First-principles data

r2SCAN+U run on MgMn₂Cl₆ (Pnnm, orthorhombic) finished: maximal altermagnetic spin-splitting energy = 0.38 eV, avg. altermagnetic splitting ΔE_avg = 0.068 eV, energy of the lowest non-altermagnetic order relative to the lowest altermagnetic order = 0.9 meV per magnetic atom
GGA-PBEsol run on Cs2RbBiF6 (R3) finished: ΔHf = -2.64 eV per atom
GGA-PBE run on LaRh₃ (R-3m, rhombohedral) finished: ΔHf = -0.51 eV per atom
HSE run on Cs2AgCl4 (P4/mmm) finished: max. atomic moment = 0.39 Bohr magnetons, magnetization = 0.00 T, FM stabilisation energy against the most favourable competing order = -4 meV per magnetic atom
r2SCAN+U run on Cs₂CaCeI₆ (Fm-3m, cubic) finished: ρ_calc = 4.03 g cm⁻³, decomposition energy ΔEd (compound minus competing phases) = 67 meV/atom, DOS at EF = 0.75 per eV per atom
r²SCAN run on Ba3SrNd2Zn12 (Imm2) (remark: 4f moments left out) finished: magnetization M = 0.00 μB per atom
r2SCAN+D4 run on SiH₂Cl₂ (Cmc2₁, orthorhombic) finished: ρ_calc = 1.51 g cm⁻³, decomposition energy ΔEd (compound minus competing phases) = 8 meV/atom
r2SCAN+rVV10 run on Rb₂AgYCl₆ (Fm-3m, cubic) finished: ΔHf = -2.17 eV per atom
GGA-PBEsol run on Li₂BaPbF₆ (R3, rhombohedral) finished: ρ_calc = 6.35 g cm⁻³
HSE run on YCd₄O(BO₃)₃ (Cm, monoclinic) finished: atomic volume = 11.9 Å^3/atom [experiment: volume = 11.94 Å³/atom (293 K, diffraction)]
r2SCAN+rVV10 run on Cu₂AlS₂Cl (I-4m2, tetragonal) finished: ρ_calc = 3.81 g cm⁻³, decomposition energy ΔEd (compound minus competing phases) = 73 meV/atom, cohesive energy per atom = 4.09 eV per atom
GGA-PBE run on NaClO3 (P213) finished: ρ_calc = 2.34 g cm⁻³, decomposition energy ΔEd (compound minus competing phases) = 78 meV/atom, cohesive energy per atom = 3.04 eV per atom [experiment: density = 2.49 g/cm³ (FeSi type)]
r²SCAN run on CaMg2Ni9 (R-3m) finished: ρ_calc = 6.54 g cm⁻³, decomposition energy ΔEd (compound minus competing phases) = -4 meV/atom, cohesive energy per atom = 4.07 eV per atom, DOS at EF = 0.75 per eV per atom
GGA-PBE run on Li₂VSb (I4/mmm, tetragonal) finished: atomic volume = 17.1 Å^3/atom
r2SCAN linear response run on BaNi2F6 (Fm-3m) finished: magnon bandwidth from linear-response theory = 113 meV, θCW (linear response) = -420 K, magnon velocity from linear response = 39.8 km/s
r2SCAN+U+rVV10 run on CrRhO₂(OH)₂ (Pmc2₁, orthorhombic) finished: max. atomic moment = 2.47 Bohr magnetons, magnetization = 0.00 T, FM stabilisation energy against the most favourable competing order = -1 meV per magnetic atom